Simulation summary

Q: What does r2SCAN give for lead incorporated on the niobium sublattice in L12 NbRu3 in Pm-3m (1 in 8)?
A: The a-axis length is 3.885 Å, the doped-site bond distance d_avg, averaged over the 12 nearest neighbours is 2.803 Å and the relative change in volume per atom is 1.059 %.

Q: What does LDA give for tin incorporated on the aluminum sublattice (3-fold site) in Ba2Al in P-62m (11.1% Sn)?
A: The DOS within ~0.4 eV of EF is 1.178 states/eV per atom.

Task: estimate the PBEsol+D3(BJ) result for Zn4S3Te in R3m.
Answer: calculated E_LUMO − E_HOMO 0.153 eV

Task: estimate the HSE06 result for the (010) surface of CuP4 in P21/c (4.8 Å film).
Answer: calculated energy band gap 0.0 eV

Task: estimate the HSE12+SOC result for a (100) slab of La2YSb2 in P4/mbm (12.5 Å film).
Answer: calculated energy band gap 0.0 eV

Q: What does HISS give for a (100) slab of BaSr2O3 in Immm (3.7 Å film)?
A: The calculated min. direct gap is 3.388 eV.

Q: What does OFR2 give for Cu3Si in Pm-3m?
A: The DOS within ~0.2 eV of EF is 0.283 states/eV per atom and the mean Fermi velocity ⟨vF⟩ is 9.849 10⁵ m/s.

Task: estimate the N12 result for sulfur incorporated on the oxygen sublattice in CuRh2O4 in Fd-3m (1 in 16).
Answer: net magnetic moment of the simulation cell (spin only) 2.482 μ_B and largest on-site spin moment 0.201 μ_B

Experiment gives KFeF3 (Pm-3m) an ordered moment of 4.42 μB (for Fe).
Task: estimate the PBEsol result for KFeF3 in Pm-3m.
Answer: DOS within ~0.4 eV of EF 0.641 states/eV per atom, spin polarization around the Fermi energy -99.98 % and largest on-site spin moment 3.518 μ_B

Q: What does HSE06 give for a (101) slab of Ti5PdSb2 in I4/mcm (11.5 Å film) (remark: doubtful: it includes the strain energy of another functional's geometry)?
A: The E_surf is 1.6 J m-2.

Q: What does GAM give for Y3Pd2Ga in P4/mmm?
A: The DOS within ~0.4 eV of EF is 0.710 states/eV per atom.

Q: What does PBEsol give for the (010) surface of Ti5Nb in Amm2 (9.8 Å film)?
A: The vacuum work function is 3.5 eV.